Computed values

Compound	Space group	System	Theory	Remark	Result	measured
Ni2CoW	I4/mmm, no. 139	-	DFT (PBEsol)	-	bulk modulus 286 GPa	-
Mg2Cd3HgTe6	P-4m2	neutral Cd-on-Te antisite (site 2 of 3), 24-atom cell	DFT (PBEsol)	-	theoretical widest gap near the Fermi level 0.452 eV; theoretical gap between filled and empty levels 0.000 eV	-
AlB3PSb2As	Pm, no. 6	-	optPBE-vdW	-	density of states within about 0.4 eV of the Fermi level 0.064 states/eV per atom	-
ilmenite-type SnCaO3	-	substitutional Nb on the Sn site, 1/8 substitution	optB86b-vdW	doubtful: it includes the strain energy of another functional's geometry	substitution energy -2.24 eV	-
Al2InAs2Sb	Cm, no. 8	-	HSEsol	-	volume 26.0 Å³ per atom	-
Ag2Au	I4/mmm, no. 139	substitutional Pd on the Ag site, 1/18 substitution	DFT-LDA	doubtful: it includes the strain energy of another functional's geometry	substitution energy -0.33 eV	-
Mn23C6	Fm-3m, no. 225	substitutional Au on the Mn site (3-fold site), 1/23 substitution	vdW-DF-cx	doubtful	density of states within about 0.4 eV of the Fermi level 1.065 states/eV per atom; spin polarisation near the Fermi level 3.78 %; net spin moment of the cell 9.008 μB; largest spin moment on one atom 2.033 μB	-
Sc4CS3 (1 0 0) surface	I4/mmm, no. 139	5.0 Å thick	r2SCAN meta-GGA	-	surface energy 0.68 J/m²	-
CrMoW2N4	P-6m2, no. 187	-	r2SCAN meta-GGA	-	lattice constant a 2.802 Å; lattice constant c 11.25 Å	-
CaSr2O3 (10-10) surface	P-3m1, no. 164	9.2 Å thick	HLE16	-	electron affinity 2.08 eV	-
SiGe (0001) surface	P-6m2, no. 187	19.3 Å layer with hydrogen surface passivation	DFT-LDA	-	electron affinity 3.94 eV	-
AlIn5As2Sb4	P1, no. 1	neutral As on the Sb site (site 4 of 4), 36-atom supercell, elemental reference states	PET-OMAD-S (machine-learned potential)	-	formation energy -0.29 eV	-
PtCaP (11-20) surface	P-6m2, no. 187	22.1 Å thick	r2SCAN meta-GGA	-	work function 3.98 eV	-
Ga2PdCaGe	I4mm, no. 107	neutral B in an interstitial position, 25-atom supercell, elemental reference states	HSE06 hybrid DFT	doubtful: it includes the strain energy of another functional's geometry	formation energy 2.46 eV	-
ZnMgBe2Ge4N8	Pm, no. 6	-	vdW-DF2	doubtful: it includes the strain energy of another functional's geometry	energy of mixing from BeZnGe2N4 and BeMgGe2N4 in the Ama2 structure -0.315 meV/atom	-
TaScO4 (1 0 0) surface	Pmn2_1, no. 31	3.9 Å thick	DFT (PBEsol)	-	surface energy 0.48 J/m²	-
Ru7Mo (11-20) surface	P-6m2, no. 187	6.8 Å thick	r2SCAN meta-GGA	-	mean distance to the nearest neighbour 2.547 Å; distance between the film's outermost nuclei 5.510 Å; shortest distance between two atoms 2.484 Å	-
VSe2	P6_3/mmc, no. 194	isolated sheet, 4 monolayers	r2SCAN+D3(BJ)	doubtful	work function 5.36 eV	VSe2 (P-3m1): work function = 5 eV (film, 1 layer, 300 K, synchrotron photoemission)
VTeSe4	P-1, no. 2	-	rVV10	without LO-TO splitting	highest zone-center phonon frequency 317 cm⁻¹	-
Bi2Pt3Se2	I2_13, no. 199	substitutional P on the Se site, 1/8 substitution	r2SCAN meta-GGA	-	substitution energy 0.07 eV	-
In2BSb3	I-4m2	-	DFT (PBEsol)	-	volume 28.3 Å³ per atom	-
Zn2SiO4 (1 0 1) surface	I-42m, no. 121	4.0 Å thick	MACE-MPA-0 (machine-learned potential)	-	surface energy 0.65 J/m²	-
Al6Cu2NiPt (0 1 0) surface	Cm, no. 8	6.2 Å thick	r2SCAN meta-GGA	-	theoretical band gap 0.00 eV	-
Ga4Ta2Sc (1 0 1) surface	I4/mmm, no. 139	4.2 Å thick	DFT (PBEsol)	-	work function 4.63 eV	-
Zn4STe3	Amm2, no. 38	-	HSE06 hybrid DFT	-	theoretical widest gap near the Fermi level 1.454 eV; theoretical gap between filled and empty levels 1.454 eV	-
Pd2HfMg	P6_3/mmc, no. 194	substitutional Cu on the Pd site, 1/16 substitution	r2SCAN+SOC	-	density of states within about 0.4 eV of the Fermi level 0.564 states/eV per atom	-
Ta2Mn2O7	C2/m, no. 12	substitutional vanadium on the Ta site, 1/6 substitution	DFT (PBEsol)	not the ground state	theoretical widest gap near the Fermi level 0.479 eV; theoretical gap between filled and empty levels 0.479 eV	-
Sn3PO4F3	P1, no. 1	substitutional N on the O site (1-fold site), 1/12 substitution	r2SCAN meta-GGA	-	substitution energy 4.37 eV	-
Ag5CuAs2S8	C2, no. 5	-	r2SCAN meta-GGA	-	mean electron effective mass 0.14 electron masses	-
RhNaRb2Cl6 (10-10) surface	P-3m1, no. 164	6.0 Å thick	r2SCAN meta-GGA	-	theoretical smallest direct gap 2.163 eV	-
PdRhLa4	P4/mcc, no. 124	neutral O in an interstitial position, calculated in a cell of 24 atoms	DFT (PBEsol)	doubtful: the average over energy may be far from the value at the Fermi level itself, and can even change the other way	density of states within about 0.4 eV of the Fermi level 1.122 states/eV per atom	-
Mn2MgCl6	C2/m, no. 12	isolated sheet, 1L	HISS	not the ground state	theoretical band gap 5.82 eV	-